Calculated properties

Compound	Symmetry	System	Theory	Volume [Å³ per atom]	lab value
CdHgS2	P4/nmm	m/n superlattice, m = 2, n = 2	GGA-PBEsol	20.1	-
La2SeSF2	P2_1/m	m/n superlattice, m = 2, n = 2	r²SCAN	19.8	-
MoFeIr2	P4/mmm	-	GGA-PBEsol	13.3	-
CoB (cobalt monoboride)	Pnma	-	GGA-PBEsol	7.5	volume 7.86 Å³/atom (diffraction)